{"compound": "open-framework Si (Si24)", "system": "(0 0 1) surface, H-terminated 12.8 Å slab", "experimental value": "bulk Si (Cmcm): band gap 1.29 eV (powder, optical absorption edge)", "method": "HSE06@PBE", "theoretical electronic band gap [eV]": 1.15}
{"compound": "tungsten molybdenum silicide (W2MoSi6)", "space_group": "No. 12", "system": "(1 0 0) surface, 11.7 Å thick layer", "method": "PBEsol", "theoretical electronic band gap [eV]": 0.00}
{"compound": "InGaAlAs3", "space_group": "Imm2", "system": "(100) surface, 8.2 Å film", "method": "HSEsol", "theoretical electronic band gap [eV]": 1.59}
{"compound": "Zn4S3Te", "space_group": "No. 156", "method": "PBE0@PBE", "theoretical electronic band gap [eV]": 1.87}
{"compound": "cesium potassium telluride (CsKTe3)", "space_group": "No. 36", "system": "(1 1 0) surface, 13.9 Å thick layer", "method": "PBE", "theoretical electronic band gap [eV]": 0.67}
{"compound": "Ga3AlAs2Sb2", "space_group": "P3m1", "system": "(11-20) surface, 10.5 Å film", "method": "PBE+D3", "theoretical electronic band gap [eV]": 0.94}
{"compound": "tin germanide (SnGe)", "space_group": "No. 51", "method": "LDA", "theoretical electronic band gap [eV]": 0.00}
{"compound": "rock-salt MgSe", "space_group": "Fm-3m", "experimental value": "MgSe (zincblende, F-43m): band gap 4.0 eV", "method": "r2SCAN+D3(BJ)-ATM", "theoretical electronic band gap [eV]": 2.50}
{"compound": "manganese cobalt zinc fluoride (MnCo2ZnF8)", "space_group": "No. 6", "method": "HSEsol", "theoretical electronic band gap [eV]": 4.19}
{"compound": "(0 1 0) PdSeS surface", "space_group": "No. 14", "system": "11.4 Å thick layer", "experimental value": "bulk PdSeS (PdS2 type): band gap 0.65 eV", "method": "HSE06", "theoretical electronic band gap [eV]": 0.34}
{"compound": "Zn2STe", "space_group": "R3m", "system": "(11-20) surface, 8.1 Å film", "experimental value": "bulk ZnS0.5Te0.5 (alloy): band gap 2.36 eV", "method": "PBE0@PBE", "theoretical electronic band gap [eV]": 3.52}
{"compound": "Mg3Se2S", "space_group": "Cmc21", "system": "(010) surface, 10.8 Å film", "method": "HSE06@PBE", "theoretical electronic band gap [eV]": 3.73}